Computed values

Crystal, Symmetry, System, Theory, Result, lab value
ScRhAl5, P4/mmm, (102) surface plane, DFT (r2SCAN), γ_surf 1.6 J m⁻², -
In2SbP, I-42d, -, G0W0@r2SCAN, calculated E_g^QP (G₀W₀) 0.72 eV, -
Nb5Mo3, P4/mmm, -, DFT (r2SCAN), ρ 9.18 g cm⁻³; decomposition energy ΔE_d (compound minus competing phases) -1 meV atom⁻¹; cohesive energy per atom 6.22 eV atom⁻¹; total DOS at the Fermi energy 0.70 per eV per atom, -
ScAl2, Cmmm, (131) surface plane, DFT (r2SCAN), electron work function 4.1 eV, -
Sc4SeS2, R-3m, (10-17) surface, DFT (r2SCAN), ΔE_ads of undissociated H2 at the r²SCAN level -0.17 eV, -
ordered Mg0.5Cd0.5O, R-3m, -, a search for surface states (r2SCAN), calculated band gap narrowing due to unoccupied surface states 0.06 eV; calculated energy by which filled surface states extend into the bandgap 0.03 eV; calculated energy range of the band gap covered by surface states 0.10 eV, -
AsTeSe4, C2/m, (111) surface plane, r2SCAN+D4, γ_surf 0.2 J m⁻², -
Sc3Cu4Si4, Immm, -, r2SCAN+rVV10, elongation of the equilibrium morphology 1.01; flatness of the Wulff construction 1.1; fraction of the Wulff shape covered by the predominant {hkl} family 39 %; weighted surface energy γ̄ (Wulff shape) 1.886 J m⁻²; formation energy of a 5 nm nanoparticle -0.444 eV atom⁻¹; Wulff shape sphericity Ψ 0.95, -
Ca2MnTaO6, P21/m, -, hybrid DFT (HSE06), calculated bandgap energy 2.5 eV, -
CuHg2InSe4, I-42m, "neutral V_{Cu} center, Cu-rich", DFT (r2SCAN), formation enthalpy 0.7 eV, -
V5GaC2, Immm, -, r2SCANh, magnetic moment 0.0 μ_B/atom, -
BaNi3As2, C2/m, (001) surface, the study of adsorption in HSE06+D4 (starting from r2SCAN's structures), energy change on hydrogen adsorption using the HSE06 hybrid functional with Grimme's D4 dispersion -0.32 eV, -
SrLaCuSe3, Pnma, -, DFT (r2SCAN), ΔH_f -1.8 eV atom⁻¹, -
TiCoB3, Cmcm, -, DFT (r2SCAN), shear modulus 228 GPa; Young's modulus 538 GPa, -
Ti3BeP2, Pnma, (101) surface, r2SCAN+rVV10, electron work function 3.6 eV, -
ordered Hg0.75Cd0.25S, I-42m, (102) surface plane, r2SCAN+rVV10, γ_surf 0.4 J m⁻², -
YAu2Si2, I4/mmm, -, DFT (r2SCAN), elongation of the equilibrium morphology 1; flatness of the Wulff construction 1.38; fraction of the Wulff shape covered by the predominant {hkl} family 63 %; weighted surface energy γ̄ (Wulff shape) 0.94 J m⁻²; formation energy of a 5 nm nanoparticle -0.456 eV atom⁻¹; Wulff shape sphericity Ψ 0.92, -
Bi2(SeO3)3, P21/c, -, DFT (r2SCAN), mean atomic volume 16 Å3/atom, "volume = 15.25 Å³/atom (293 K, diffraction)"
RbHg(NO3)Br2, P63/mmc, -, r2SCAN+rVV10, ρ 4.76 g cm⁻³; decomposition energy ΔE_d (compound minus competing phases) 47 meV atom⁻¹; cohesive energy per atom 3.09 eV atom⁻¹, -
maricite NaNiPO4, Pnma, -, r2SCAN+U, ΔH_f -2.2 eV atom⁻¹, -
PuNiIn5, P4/mmm, -, DFT (r2SCAN), shear modulus 40 GPa; Young's modulus 101 GPa, -
Zr6NiAl2, P-62m, (11-20) surface, RPBE, E_ad of H using RPBE -1.099 eV, -
ordered Sn0.75Ge0.25Te, R3m, start: r²SCAN, GW (G0W0@r2SCAN), calculated bandgap energy 0.4 eV, -
Li4Sr3Si2N6, C2/m, (10-1) surface plane, r2SCAN+rVV10, γ_surf 1.3 J m⁻², -
CoSnF6, R-3, -, r2SCAN+rVV10, ΔH_f -2.6 eV atom⁻¹, -
ThMn4Al8, I4/mmm, -, "r2SCAN, from the Fermi surface", average plasma frequency 2.40 eV, -
Zr3Pd, Cmcm, -, hybrid DFT (HSE06), calculated bandgap energy 0.0 eV, -
delta′-NbN, P63/mmc, interstitial F, DFT (r2SCAN), E_b of one added F atom -1.09 eV; relaxation volume of one F interstitial 11.1 Å3; net spin moment change of the simulation cell after inserting one fluorine atom 0.00 μ_B, -
Mg8Mn3O11, R-3m, -, DFT (r2SCAN), ρ 4.16 g cm⁻³; decomposition energy ΔE_d (compound minus competing phases) 24 meV atom⁻¹; cohesive energy per atom 5.14 eV atom⁻¹, -
YSeBr, Pmmn, -, hybrid DFT (HSE06), calculated smallest valence-to-conduction band separation at the same k-point 3.30 eV, -
Sr7GeTa32O88, P312, -, DFT (r2SCAN), magnetic moment 0.0 μ_B/atom, -
Mo3N2, Fddd, -, r2SCAN+rVV10, mean atomic volume 11 Å3/atom, -